Calculated properties

r2SCAN-L run on ScSnTe in No. 129 finished: volume = 25.3 Å³ per atom
EAM (force field) run on Ta3Co2Cu in No. 164 finished: volume = 14.1 Å³ per atom
PET-OMAD-S (machine-learned potential) run on Hf2TiSiO8 in I-4m2 finished: volume = 11.3 Å³ per atom
DFT-PBEsol run on HgPbSe2 in No. 8, 4 GPa finished: volume = 25.4 Å³ per atom
DFT (LDA) run on TaRu3Al2 in No. 123 finished: volume = 13.8 Å³ per atom
DFT (r2SCAN) run on BaSnSSe in No. 25 finished: volume = 32.0 Å³ per atom
MS-PBEl run on RbCrS2 in No. 160, (10-10)-plane biaxial strain: +1% finished: volume = 22.6 Å³ per atom
MACE-MPA-0+D3(BJ) (machine-learned potential) run on ordered In0.75Al0.25As0.5Sb0.5 in No. 156, 6 GPa finished: volume = 27.2 Å³ per atom
PET-OMAD-S (machine-learned potential) run on rock-salt PbSe in Fm-3m, +2.4% biaxial strain in the (110) plane finished: volume = 29.2 Å³ per atom [observed: unstrained PbSe (Fm-3m): volume 28.71 Å³/atom (diffraction)]
r2SCAN+rVV10 run on CoNi2CuAl4 in No. 47 finished: volume = 11.8 Å³ per atom
DFT (r2SCAN) run on Sr3MgO in Pm-3m finished: volume = 30.0 Å³ per atom
WC run on TaRhNiCu in I-4m2 finished: volume = 13.2 Å³ per atom
SCAN+rVV10 run on ordered In0.75Al0.25Sb in No. 156 finished: volume = 33.0 Å³ per atom
DFT (LDA) run on ordered Cd0.25Zn0.75Se0.75Te0.25 in No. 8, uniaxially strained by +3% along [001] finished: volume = 24.8 Å³ per atom
r2SCAN+SOC run on ordered Sr0.5Ca0.5PtGa in No. 164 finished: volume = 22.3 Å³ per atom
DFT (r2SCAN) run on AgCuZnSiTe2Se2 in P1 finished: volume = 25.3 Å³ per atom
AM05 run on LaYS2 in No. 160 finished: volume = 22.7 Å³ per atom
DFT-PBEsol run on epsilon-Au3In, uniaxially strained by -1% along [001] finished: volume = 17.9 Å³ per atom [observed: unstrained Au3In (Pmmn): volume 17.98 Å³/atom (diffraction)]
SCAN+rVV10 run on Sc2Al3AgSe8 in No. 44 finished: volume = 23.0 Å³ per atom
AM05 run on RhCdIn in No. 74 finished: volume = 20.7 Å³ per atom
DFT (r2SCAN) run on Ga4PN3 in Cm finished: volume = 13.4 Å³ per atom
PET-OMat-S (machine-learned potential) run on CdZn5S4Se2 in P3m1 finished: volume = 22.3 Å³ per atom
OFR2 run on SrRuCdH6 in No. 160 finished: volume = 10.9 Å³ per atom
DFT-PBEsol run on Cr5Ta in P6/mmm finished: volume = 12.9 Å³ per atom
LAK run on Hf3Cu in No. 123 finished: volume = 20.4 Å³ per atom
hybrid DFT (HSE06) run on Cd3SSe2 in No. 156 finished: volume = 27.8 Å³ per atom
DFT (r2SCAN) run on Ca3Se2Te in No. 164, 1 GPa finished: volume = 27.7 Å³ per atom
DFT (r2SCAN) run on Ag2ZnSnS4 in No. 82, 4 GPa finished: volume = 21.7 Å³ per atom
DFT (r2SCAN) run on ordered Sc0.2Ga0.4Al0.4N in No. 160, (0001)-plane biaxial strain: +0.5% finished: volume = 11.7 Å³ per atom
rVV10 run on Bi3AsSe3Te3 in No. 160 finished: volume = 31.2 Å³ per atom
DFT (r2SCAN) run on Hg3Zn3S4Te2 in No. 8 finished: volume = 25.6 Å³ per atom
PET-OMat-S+D3(BJ) (machine-learned potential) run on Zn3ZrTi2N6 in P31m finished: volume = 11.1 Å³ per atom